{"formula": "tetragonal Ta2W", "sg": "I4/mmm, no. 139", "xc": "r²SCAN", "cell volume per atom [Å^3/atom]": 17.2}
{"formula": "cubic K4Sn", "sg": "Im-3m, no. 229", "xc": "r²SCAN+rVV10", "cell volume per atom [Å^3/atom]": 58.7}
{"formula": "Rb2MnBr6", "sg": "Fm-3m", "xc": "r²SCAN+rVV10", "cell volume per atom [Å^3/atom]": 30.2}
{"formula": "orthorhombic barium metatantalate (BaTa2O6)", "sg": "Amm2, no. 38", "xc": "r²SCAN", "cell volume per atom [Å^3/atom]": 14.7}
{"formula": "trigonal Ba2PtAu2", "sg": "P-3m1, no. 164", "xc": "PBE", "cell volume per atom [Å^3/atom]": 33.9}
{"formula": "orthorhombic CsSbTeO6", "sg": "Imma, no. 74", "xc": "PBE", "cell volume per atom [Å^3/atom]": 15.5}
{"formula": "hexagonal CoOs2Be3", "sg": "P63/mmc, no. 194", "xc": "PBE", "cell volume per atom [Å^3/atom]": 10.1}
{"formula": "tetragonal Ba2Mn2CuAlAs4", "sg": "P-4m2, no. 115", "xc": "r²SCAN", "cell volume per atom [Å^3/atom]": 22.7}
{"formula": "CuAuS", "sg": "Fddd", "xc": "r²SCAN", "cell volume per atom [Å^3/atom]": 17.6}
{"formula": "monoclinic Ca4Ru8B7", "sg": "Pm, no. 6", "case": "non-spin-polarized", "xc": "r²SCAN", "cell volume per atom [Å^3/atom]": 13.7}
{"formula": "monoclinic LiMnTiBr6", "sg": "C2, no. 5", "xc": "r²SCAN+U+rVV10", "cell volume per atom [Å^3/atom]": 26.3}
{"formula": "hexagonal Ti2Mo2C3P", "sg": "P63/mmc, no. 194", "xc": "r²SCAN", "cell volume per atom [Å^3/atom]": 11.2}
{"formula": "monoclinic zinc disulfate (ZnS2O7)", "sg": "C2, no. 5", "xc": "PBE", "cell volume per atom [Å^3/atom]": 13.9}
{"formula": "monoclinic TlAg2O3", "sg": "C2/m, no. 12", "xc": "r²SCAN", "cell volume per atom [Å^3/atom]": 15.8}
{"formula": "tetragonal ReBeP", "sg": "I4mm, no. 107", "xc": "r²SCAN", "cell volume per atom [Å^3/atom]": 11.3}
{"formula": "fluorite-type NbH2", "sg": "Fm-3m", "xc": "r²SCAN", "cell volume per atom [Å^3/atom]": 7.8, "measured": "volume = 7.92 Å³/atom (diffraction)"}
{"formula": "cubic NiTcF6", "sg": "Pn-3, no. 201", "xc": "r²SCAN+U", "cell volume per atom [Å^3/atom]": 13.3}
{"formula": "rhombohedral Tl3Fe5O10", "sg": "R3, no. 146", "xc": "r²SCAN+U", "cell volume per atom [Å^3/atom]": 12.8}
{"formula": "orthorhombic PrW2B6", "sg": "Immm, no. 71", "xc": "PBE", "cell volume per atom [Å^3/atom]": 10.8}
{"formula": "orthorhombic ThIrGe", "sg": "Amm2, no. 38", "xc": "r²SCAN", "cell volume per atom [Å^3/atom]": 21.7}
{"formula": "tetragonal CsFe2O4", "sg": "I-4, no. 82", "xc": "r²SCAN", "cell volume per atom [Å^3/atom]": 19.1}
{"formula": "orthorhombic HfWO5", "sg": "Cmcm, no. 63", "xc": "PBE", "cell volume per atom [Å^3/atom]": 19.9}
{"formula": "NiAs-type nickel selenide", "case": "non-spin-polarized", "xc": "r²SCAN", "cell volume per atom [Å^3/atom]": 15.2, "measured": "NiSe (P63/mmc): volume = 15.51 Å³/atom (diffraction)"}
{"formula": "AgSbBr4", "sg": "P2/m", "xc": "r²SCAN+rVV10", "cell volume per atom [Å^3/atom]": 30.3}
{"formula": "trigonal Cs2Al2Sb2O7", "sg": "P-3m1, no. 164", "xc": "r²SCAN", "cell volume per atom [Å^3/atom]": 19.6}
{"formula": "elpasolite Rb2NaYF6", "sg": "Fm-3m, no. 225", "xc": "r²SCAN", "cell volume per atom [Å^3/atom]": 17.2, "measured": "volume = 17.59 Å³/atom (diffraction)"}
{"formula": "tetragonal Ra2LaBiO6", "sg": "I4/m, no. 87", "xc": "r²SCAN", "cell volume per atom [Å^3/atom]": 17.6}
{"formula": "triclinic Mn4AsCl5", "sg": "P-1, no. 2", "xc": "r²SCAN+U+rVV10", "cell volume per atom [Å^3/atom]": 23.3}
{"formula": "cubic CsBa3GeCl3", "sg": "Pm-3m, no. 221", "xc": "HSEsol", "cell volume per atom [Å^3/atom]": 35.4}
{"formula": "η-AuSn4", "sg": "Ccce", "xc": "PBE", "cell volume per atom [Å^3/atom]": 26.4, "measured": "AuSn4 (Aea2): volume = 24.84 Å³/atom (diffraction)"}
{"formula": "tetragonal MnZn3", "sg": "P4/mmm, no. 123", "xc": "PBE", "cell volume per atom [Å^3/atom]": 13.9, "measured": "MnZn3 (Pm-3m): volume = 14.38 Å³/atom (diffraction)"}
{"formula": "cubic NbRuAs", "sg": "F-43m, no. 216", "xc": "r²SCAN", "cell volume per atom [Å^3/atom]": 17.4}